Simulation summary

Within MACE-MPA-0 (machine-learned potential), orthorhombic Ti<sub>2</sub>N (Fddd, no. 70) is found to have a V/N of 12.9 Å³ per atom. In the lab, Ti2N (I41/amd) shows a volume of 12.58 Å³/atom (diffraction).
Within PBEsol, paraelectric LiTaO<sub>3</sub> is found to have a density ρ of 7.368 g/cm³, a mean nearest-neighbour (NN) spacing of 1.973 Å, a unit cell dimension a of 5.190 Å, a lattice constant c of 13.68 Å and an average distance between Li and its 3 nearest neighbours of 1.971 Å. As measured, LiTaO3 (R-3c) has a = 5.22, c = 13.763 Å (trigonal). As measured, LiTaO3 (3m, R3c) has a density of 7.45 g/cm³ (single crystal).
orthorhombic MgGe<sub>3</sub>O<sub>4</sub> (Amm2, no. 38) was studied in r2SCAN, where its conduction-band effective mass equals 0.43 m₀.
monoclinic Ni<sub>3</sub>Al<sub>4</sub>(001) (C2/m, no. 12) (4.5 Å film) was studied in LDA (remark: doubtful), where its DOS near E<sub>F</sub> (about ±0.2 eV) equals 0.580 states/eV per atom.
Within r2SCAN, orthorhombic ScIn<sub>2</sub>N<sub>3</sub> (Cmc2<sub>1</sub>, no. 36) is found to have a conduction-band effective mass of 0.36 m₀.
Within PET-OMAD-S+D3(BJ) (machine-learned potential), CdZnCl4 (C2/m) (remark: without LO-TO splitting) is found to have a highest optical phonon frequency at Γ of 250 cm^-1.
TiNb2Mo2N5 (P3m1) was studied in PW91, where its DOS near E<sub>F</sub> (about ±0.4 eV) equals 0.391 states/eV per atom.
Within r2SCAN, hcp Ir(0001) (6.7 Å film) is found to have a DOS near E<sub>F</sub> (about ±0.2 eV) of 1.569 states/eV per atom.
Within PBEsol, a neutral N-on-C antisite in cubic Ti<sub>4</sub>C<sub>3</sub>N (Pm-3m, no. 221) (32-atom cell) is found to have a DOS near E<sub>F</sub> (about ±0.4 eV) of 0.255 states/eV per atom.
Within MACE-MPA-0 (machine-learned potential), a neutral As-on-P antisite (site 1 of 5) in Ga4Al4P5As3 (Cm) (32-atom cell, from the pure elements) is found to have a defect formation energy of 0.18 eV.
Within r²SCAN+D3(BJ), a N atom occupying a S lattice site (site 2 of 2) in trigonal MoSeS (P-3m1, no. 164) (1 in 12) is found to have a unit cell dimension a of 3.225 Å, a lattice constant c of 25.26 Å, a doped-site bond distance d<sub>avg</sub>, averaged over the 3 nearest neighbours of 2.014 Å and an atomic volume change ΔΩ/Ω<sub>0</sub> of -0.982 %.
monoclinic Ga<sub>3</sub>AlN<sub>4</sub>(010) (Cm, no. 8) (4.8 Å film) was studied in PBE, where its VBM depth below vacuum equals 5.51 eV.